compound  symmetry  case  functional  result  experiment
orthorhombic ZnGaCu  Pmmm, No. 47  -  LDA  density of states within about 0.2 eV of the Fermi energy 0.282 states/eV per atom; average electron speed at the Fermi level 10.88 10⁵ m/s  -
NiSBr  -  isolated sheet, uniaxial Δa/a0 = +1.5%, with a the shortest lattice vector  revPBE  E_vac − EF 5.35 eV  -
hexagonal TiSiC₂  P6₃mc, No. 186  same cell size and shape as HfSiC₂  r²SCAN  computed Eg (direct) 1.379 eV  -
KAg2BN2  I4/mmm  -  GGA-PBEsol  average volume per atom 14.6 A^3/atom  -
TaMoSe2Te2  P-6m2  -  PBE+D3(BJ)  formation energy from the elements -0.44 eV/atom  -
rhombohedral Co₂Eu₅C₆  R-3m, No. 166  -  PBE+U  magnetic moment per atom 2.81 μB per atom  -
tetragonal In₂PAs  P-4m2, No. 115  -3% (001) biaxial strain  GFN1-xTB (tight binding)  average volume per atom 26.6 A^3/atom  -
FePtNi6  P4/mmm  -0.5% biaxial strain in the (110) plane  SevenNet-l3i5 (machine-learned potential)  strain energy per atom 0.651 meV/atom; average in-plane stress (σxx + σyy)/2 (tensile > 0) -1.827 GPa  -
monoclinic TiHfGe₂Si₂  C2, No. 5  -  GGA-PBEsol  density of states within about 0.2 eV of the Fermi energy 0.347 states/eV per atom  -
SrAgAs  P63/mmc  -  PBE+D3  average volume per atom 24.8 A^3/atom  volume 24.55 Å³/atom (diffraction)
cubic NiCoFe₂  Fm-3m, No. 225  -  GGA-PBEsol  formation energy from the elements 0.05 eV/atom  -
tetragonal Al₂LuLaO₆  P4/mmm, No. 123  -  GGA-PBE  formation energy from the elements -3.19 eV/atom  -
trigonal GaBPSb  P3m1, No. 156  -  HSE06@PBE  computed Eg (direct) 1.609 eV  -
orthorhombic InSb  Pmmn, No. 59  uniaxially strained by -2.25% along [100]  GGA-PBE  average volume per atom 28.1 A^3/atom  unstrained InSb (F-43m): volume 33.98 Å³/atom (diffraction)
fluorite-type SiO₂  Fm-3m, No. 225  -  rigid-ion Morse (force field)  relative energy E_rel (reference: I4/mmm structure) 1110 meV/atom  -
trigonal NbHf₂  P-3m1, No. 164  -  GGA-PBE  crystallographic density Dx 11.70 g/cm3; mean nearest-neighbour distance 2.943 Å; unit-cell edge length a 3.215 Å; lattice parameter c 14.27 Å; mean Hf-site bond distance (CN = 12) 3.157 Å  -
tetragonal Al₄P₃As  I-42m, No. 121  +0.5% (001) biaxial strain  LDA  hole effective mass (harmonic mean over directions) 0.345 m_0; strain energy per atom 0.408 meV/atom; average in-plane stress (σxx + σyy)/2 (tensile > 0) 0.633 GPa  -
trigonal Zn₂Mg₂S₃Se  P3m1, No. 156  -  r²SCAN  conduction-band effective mass 0.22 m_0  -
Al₄TeSe₂S  -  isolated sheet, ΔL/L0 = +4% along the in-plane direction orthogonal to a shortest lattice vector, other dimensions clamped  PET-OMAD-S+D3(BJ) (machine-learned potential)  lowest zone-centre optic mode frequency (negative when imaginary) 52.86 cm⁻¹  -
Li2InPb  Fm-3m  -  GGA-PBEsol  polycrystalline P-wave velocity 3.015 km/s; isotropic aggregate VS 1.619 km/s; Debye temperature ΘD from the average sound velocity 197.4 K  -
hexagonal Al₅Co₂  P6₃/mmc, No. 194  +0.8% (0001) biaxial strain  GGA-PBEsol  average volume per atom 13.6 A^3/atom  unstrained Al5Co2 (P63/mmc): volume 13.67 Å³/atom (diffraction)
hexagonal Cd₂MgS₃  P6₃mc, No. 186  -  r²SCAN  conduction-band effective mass 0.19 m_0  -
monoclinic MoHfGaAlO₈  Cm, No. 8  +2.4% (010) biaxial strain  r²SCAN  unit-cell edge length a 12.77 Å; b lattice parameter 3.749 Å; lattice parameter c 6.648 Å; crystallographic density Dx 5.462 g/cm3; mean nearest-neighbour distance 1.858 Å; min. Mo–1NN distance 1.764 Å  -
rhombohedral SnPbP₂  R3m, No. 160  -  PET-OMAD-S+D3(BJ) (machine-learned potential)  average volume per atom 28.4 A^3/atom  -